Calculated properties

compound & symmetry & case & measured & functional & remark & result \\
\hline
ordered Hf0.5Zr0.5O2 & #4 & -1.2% isotropic strain within the (001) plane & - & PBEsol & - & volume 11 Å3/atom \\
NbSe2F & #38 & pressure: 2 GPa & - & MACE-MPA-0 (machine-learned potential) & - & volume 26 Å3/atom \\
SnCdZn4O6 & Cm & - & - & SevenNet-l3i5 (machine-learned potential) & - & ΔE_f -1.2 eV atom⁻¹ \\
LaCrO3 (lanthanum chromite) & #194 & - & - & LDA & - & net magnetic moment μ 0.6 μB/atom \\
TiTaO4 & #119 & pressure: 12 GPa & - & r2SCAN & - & calculated band-gap energy 0.0 eV \\
HfSeTe & P2/m & - & - & PBE+D3(BJ) & - & a 6.436 Å; cell length b 3.790 Å; c 6.554 Å; mass density 8.005 g cm⁻³; mean nearest-neighbour distance 2.735 Å; β angle of the conventional unit cell 92.11 deg \\
zinc blende aluminum phosphide & - & +0.5% isotropic strain within the (110) plane & - & LDA & - & energy relative to the unstrained structure 0.538 meV per atom; avg. in-plane stress (+ = tension) 0.899 GPa \\
ZrPdSi2 & #123 & - & - & PBE & - & softest optical mode frequency at q = 0 (negative if unstable) 35.00 cm-1 \\
TaW5N6 & Pm & - & - & r2SCAN & - & N(E) within ~0.4 eV of E_F 0.437 states/eV per atom \\
ordered BaHf0.5Zr0.5O3 & #123 & uniaxially strained by -1.5% along [110], zero transverse strain & - & PBEsol & - & mean nearest-neighbour distance 2.233 Å; smallest first-neighbour distance of barium 2.900 Å; largest Ba–ligand distance in the first coordination shell 2.944 Å \\
NbN & Fm-3m & - & - & PBE & - & Fermi velocity averaged over the Fermi surface 8.897 10⁵ m/s \\
FeSb2 (iron diantimonide) & #140 & -1% uniaxial deformation along [001] & unstrained FeSb2 (marcasite, Pnnm): density 8.27 g/cm³ (from X-ray cell) & PBEsol & - & a 6.299 Å; c 5.609 Å; mass density 8.936 g cm⁻³; mean nearest-neighbour distance 2.738 Å; smallest first-neighbour distance of antimony 2.738 Å; largest Sb–ligand distance in the first coordination shell 3.491 Å \\
hcp cadmium & - & -4.5% isotropic strain within the (0001) plane & - & AM05 & - & softest optical mode frequency at q = 0 (negative if unstable) 41.06 cm-1 \\
SnGe7 & Pmm2 & - & - & PBE & - & a 4.147 Å; cell length b 13.64 Å; c 7.184 Å; mass density 5.126 g cm⁻³; mean nearest-neighbour distance 2.518 Å; smallest first-neighbour distance of tin 2.610 Å \\
TiTaGe4 & #22 & - & - & PET-OMAD-S (machine-learned potential) & - & ΔE_f -0.4 eV atom⁻¹ \\
Ru8FePt7Bi8 & #225 & - & - & PBE & - & a 12.33 Å \\
ordered W0.75Mo0.25O3 & #25 & +1.5% (100) biaxial strain, out-of-plane dimension fixed & - & HSE06@PBE & - & calculated min. direct gap 1.978 eV \\
K2WO4 (potassium tungstate) & #12 & pressure: 12 GPa & - & r2SCAN & - & calculated band-gap energy 5.1 eV \\
TiGeO4 & #65 & - & - & GW (G0W0@PBEsol) & - & calculated band-gap energy 2.8 eV \\
MgCaO2 & #166 & -2% isotropic strain within the (11-20) plane & - & rigid-ion Morse (force field) & - & energy relative to the unstrained structure 6.931 meV per atom; avg. in-plane stress (+ = tension) -4.907 GPa \\
kesterite CZTSe & - & -4.5% uniaxial deformation along [001] & unstrained Cu2ZnSnSe4 (I-42m): volume 22.93 Å³/atom (diffraction) & PBE & - & volume 24 Å3/atom \\
Ba2SI2 & Ibam & -3% uniaxial strain along [010] & - & PBE & - & volume 46 Å3/atom \\
cubic SrVO3 & - & FM ordering & - & PW91 & - & N(E) within ~0.4 eV of E_F 0.346 states/eV per atom; degree of spin polarisation around E_F 22.16 % \\
TiSiO4 (titanium orthosilicate) & #65 & - & - & MACE-MPA-0 (machine-learned potential) & without LO-TO splitting & highest-frequency Γ mode without LO–TO splitting 833 cm-1 \\
Pb3SnNb2O9 & #123 & - & - & HSE06 & - & calculated band-gap energy 0.0 eV \\
LiCrO2 (lithium chromium oxide) & #12 & - & LiCrO2 (R-3m): ordered moment 2.68 μB (for Cr, give or take 0.13) & PBEsol & - & largest single-site spin moment (m_max) 2.550 μ_B \\
BaCaTi2O6 & P4mm & - & - & revTPSS & doubtful: it includes the strain energy of another functional's geometry & ΔE_f -3.1 eV atom⁻¹ \\
WAl3 & #139 & - & - & EAM (force field) & - & softest optical mode frequency at q = 0 (negative if unstable) 133.8 cm-1 \\
AlB5P6 & P-62m & - & - & PBE & doubtful & N(E) within ~0.4 eV of E_F 0.062 states/eV per atom \\
MoNi & P4/mmm & +0.8% biaxial strain in the (001) plane & - & MACE-MPA-0 (machine-learned potential) & without LO-TO splitting & highest-frequency Γ mode without LO–TO splitting 195 cm-1 \\
ordered Hf0.25Ti0.75Si & #11 & P21/m-type order, 30% pairs of dissimilar atoms & - & MS2 & doubtful: it includes the strain energy of another functional's geometry & energy difference ΔE with respect to the Pm ordered configuration 2.680 meV per atom \\
ordered SnS1.5Se0.5 & #156 & - & - & LDA & - & electron effective mass 0.33 m_e \\